Calculated properties

DFT-r2SCAN run on orthorhombic LaTaO4, uniaxial strain ∥ [100]: -3% (remark: doubtful) finished: average electron effective mass = 1.32 m0
BEEF-vdW run on RuIr (space group Pmma, orthorhombic) finished: V/N = 14.3 A^3/atom
GAM run on ordered Hg0.6Zn0.4S (space group R3m, rhombohedral) finished: formation energy per atom = -0.21 eV/atom
HSE06+D3(BJ) run on C6H18N8O6S2 (space group P-1, triclinic) finished: calculated Eg = 4.28 eV
DFT-r2SCAN run on CsLiTeBr4Cl2 (space group C2, monoclinic), P = 8 GPa (remark: doubtful) finished: average electron effective mass = 1.79 m0
DFT-HSE06 run on 2H-MoTe2 finished: calculated Eg^dir = 1.443 eV [measured: smallest direct gap = 1.03 eV (room-temperature photoluminescence)]
DFT (LDA) run on C6H2F4O2 (space group P21/c), +2% biaxial strain in the (010) plane finished: average electron effective mass = 0.74 m0
rMS-RPBEl run on MoNi4 (space group I4/m) finished: V/N = 11.4 A^3/atom [measured: volume = 11.66 Å³/atom (diffraction)]
DFT-r2SCAN run on UPdGa (space group P-62m, hexagonal) finished: calculated Eg = 0.00 eV
DFT-r2SCAN run on Y5HfN6 (space group C2/m, monoclinic) finished: lattice parameter along the a axis = 5.905 Å, b-axis lattice constant = 10.23 Å, unit cell dimension c = 5.901 Å, ρ = 6.990 g/cm³, mean nearest-neighbor separation = 2.344 Å, β angle of the conventional unit cell = 109.5 degrees
DFT-PBEsol run on chalcopyrite AgInSe2 finished: R(589 nm) = 32.31 %, refractive index n (λ = 589 nm) = 3.022, optical constant k at λ = 589 nm = 1.297, refractive index n (λ = 193 nm) = 1.674, optical constant k at λ = 193 nm = 1.952 [measured: refractive index = 2.62 (chalcopyrite, at 10600 nm)]
PBEsol+DMFT run on VReFe4 (space group F-43m, cubic) finished: largest lasting magnetic moment of any d shell in the paramagnetic regime = 0.942 μB, largest instantaneous d-electron local moment = 2.027 μB, mass enhancement factor = 2.119
AM05 run on B7N5P2 (space group R3m, rhombohedral) finished: electronic DOS in a window of about ±0.4 eV centered on the Fermi energy = 0.055 states/eV per atom
DFT-PBEsol run on MgC12, 2D sheet finished: work function = 3.44 eV
DFT-PBEsol run on GdIn4 (space group P21/m) finished: polycrystalline longitudinal sound velocity = 3.209 km/s, transverse acoustic velocity vT in polycrystalline form = 1.632 km/s, Debye temperature ΘD from the average sound velocity = 187.5 K
DFT-PBEsol run on In2Al6Sb5As3 (space group P3m1, trigonal) finished: V/N = 28.1 A^3/atom
r²SCAN+D3(BJ) run on GePBr (space group P6_3mc, hexagonal), P = 3 GPa finished: lowest zone-center optical phonon frequency (negative if imaginary) = -73.47 cm⁻¹
HSE03 run on Hf2N2Se (space group P6_3/mmc, hexagonal) finished: calculated Eg^dir = 2.594 eV
EAM (force field) run on TiW8 (space group I4/mmm, tetragonal) finished: B0 = 275 GPa
TASK run on y-Y2Si2O7, (001) in-plane biaxial strain of -1% finished: calculated Eg^dir = 7.755 eV
DFT-HSE06 run on Sc3NiGa3Ge2 (space group P-62m, hexagonal) finished: V/N = 16.8 A^3/atom
mBEEF run on Ba6SiGeO2 (space group I-42m, tetragonal), uniaxial strain ∥ [110]: -1.5% finished: ΔE vs. the undeformed cell = 1.718 meV/atom, tension-positive uniaxial stress = -0.911 GPa
PBEsol+SOC run on CrMn2Ni (space group Fm-3m, cubic) (remark: doubtful) finished: magnetic moment = 1.15 μB/atom
HSEsol run on EuPd2Si2 (space group P4/nmm, tetragonal) finished: calculated Eg = 0.00 eV